vdW-DF-cx predicts that orthorhombic Ca7Bi3O2 (Cmmm) has a calculated E_gap of 0.00 eV.
r2SCAN gives TmLu2Fe9 (R-3m) an E_form of -0.05 eV/atom.
r2SCAN predicts that orthorhombic SmZn2(121) surface (Imma) has a workfunction of 3.48 eV.
r2SCAN gives orthorhombic CuHg2AlTe4 (Pmn21) an E_form of -0.30 eV/atom.
r2SCAN+rVV10 gives cubic Li3VSe4 (P-43m) an atomic volume of 28.2 Å³ per atom.
the Bethe-Salpeter equation (on r2SCAN's bands, from G0W0's gap) predicts that hexagonal BiTa7O19 (P-6c2) has a calculated optical gap (first bright exciton, based on the G₀W₀ band gap) of 4.49 eV.
Boltzmann equation in r2SCAN gives cubic pyrochlore yttrium pyrogermanate a fractional contribution of intermode tunnelling to κph at T = 300 K from the phonon Boltzmann equation in r2SCAN of 7.67 %, a ratio of largest to smallest principal lattice thermal conductivity at 300 K from the phonon Boltzmann equation at the r²SCAN level of 1.00, a minimum over directions of the lattice thermal conductivity κl at 300 K from r2SCAN Boltzmann transport of 7.61 W m-1 K-1, a mean relative phonon linewidth at 300 K (r2SCAN) of 2.3 % and a Tr(κL)/3 at 300 K from DFT (r2SCAN) and the Boltzmann transport equation of 7.61 W m-1 K-1.
HSE06 predicts that tetragonal Ca3BN3 (P4/mmm) has an atomic volume of 14.7 Å³ per atom. In experiments on it, the volume is 14.78 Å³/atom (diffraction).
r2SCAN gives orthorhombic SrDy2O4 (Pnma) a calculated density of 7.75 g/cm^3 and a ΔE vs. competing phases of -10 meV/atom.
r2SCAN predicts that orthorhombic Bi24O33(PO4)2 (P222) has an atomic volume of 16.0 Å³ per atom.
full matrix elements in PBEsol, on HSE06's bands predicts that orthorhombic Ag2GeS3 (Cmc21) has a full-matrix-element electron mobility of 410 cm²/Vs and a hole mobility calculated with full matrix elements of 24 cm²/Vs.
r2SCAN+rVV10 predicts that trigonal Li2TiCl6 (P-31m) has an electron DOS mass of 13.96 m0, a hole DOS mass of 4.00 m0, a minimum energy separation to the next conduction band for states near the CBM of 0.03 eV, an effective electron mass mn* in the direction of lowest mass of 5.79 m0, an electron effective mass in the heaviest direction of 12.91 m0 and an energy separation between the CBM and the opposite-spin conduction band edge of 0.00 eV.
PBEsol predicts that orthorhombic Sc4O (Cmce) (wavelength: 633, thickness: 10) has a b* (yellowness/blueness) of 4, a C* value in CIELAB colour space of 5, a total solar absorptance of a smooth, flat surface of 48 %, a T_vis (daylight, 10 nm thick film) of 36 %, a hyperbolic bandwidth of 0.00 eV and an absolute reflectance anisotropy between polarizations at 633 nm of 2 points.
HSE06 predicts that rhombohedral ZnAlPS (R3m) has a net spin moment of 0.00 μB/atom.
r2SCAN predicts that the (211) surface of Pd2NbAl (Fm-3m) has a workfunction of 4.17 eV.
r2SCAN+rVV10 predicts that tetragonal CaCdF4 (P4/mmm) has a calculated density of 4.84 g/cm^3, a ΔE vs. competing phases of 3 meV/atom and a cohesive energy of 4.59 eV/atom.